First-principles data

B2 RuAl (No. 221) was studied in r²SCAN+rVV10, where its average volume per atom equals 13 A^3/atom. Experimentally, it has a volume of 13.39 Å³/atom (diffraction).

Within PET-MAD-S 1.6 (machine-learned potential), PbAs2S4 (Pnma) (-2.25% uniaxial strain along [001]) is found to have an average volume per atom of 24 A^3/atom. Experimentally, unstrained PbAs2S4 (Pnma) has a volume of 23.16 Å³/atom (diffraction).

Co (Fm-3m) was studied in DFT (PBEsol), where its average volume per atom equals 10 A^3/atom. Measurements on it find a volume of 11.13 Å³/atom (diffraction).

Within MACE-MPA-0 (machine-learned potential), MgZn2Se3 (Immm) is found to have an average volume per atom of 20 A^3/atom.

hexagonal MgB2 was studied in DFT-LDA, where its average volume per atom equals 9 A^3/atom. In experiments on MgB2 (P6/mmm), the volume is 9.68 Å³/atom (diffraction).

Within DFT (PBEsol), CdZn3Se2Te2 (Pm) (+1.2% biaxial strain in the (001) plane) is found to have an average volume per atom of 27 A^3/atom.

Within PET-OMat-S (machine-learned potential), Ni3Cu3Sn2 (Pmm2) (at 6 GPa) is found to have an average volume per atom of 13 A^3/atom.

monoclinic In3TlSb2Bi2 (No. 8) was studied in PET-OMat-S (machine-learned potential), where its average volume per atom equals 39 A^3/atom.

Within SevenNet-0 (machine-learned potential), beta-LiAlO2 is found to have an average volume per atom of 10 A^3/atom. In experiments on LiAlO2 (P41212), the volume is 10.52 Å³/atom (diffraction).

tetragonal Sr2TiNbO6 (No. 123) was studied in DFT (PBE), where its average volume per atom equals 13 A^3/atom.

Within r2SCAN meta-GGA, monoclinic TaNb2CO2 (No. 8) is found to have an average volume per atom of 11 A^3/atom.

cubic ZrCoBi (No. 216) (-1.5% uniaxial strain along [001]) was studied in r2SCAN meta-GGA, where its average volume per atom equals 20 A^3/atom.

tetragonal ordered Mg0.5Hg0.5Se (No. 115) was studied in CHGNet 0.3.0 (machine-learned potential), where its average volume per atom equals 29 A^3/atom.

monoclinic Pd2Ni6GeSi7 (No. 6) was studied in DFT (PBEsol), where its average volume per atom equals 13 A^3/atom.

tetragonal ordered Sn0.75Si0.25 (No. 115) was studied in GFN1-xTB (tight binding), where its average volume per atom equals 31 A^3/atom.

orthorhombic ordered Sn0.5Si0.5O2 (No. 47) (at 10 GPa) was studied in rigid-ion Morse (force field), where its average volume per atom equals 10 A^3/atom.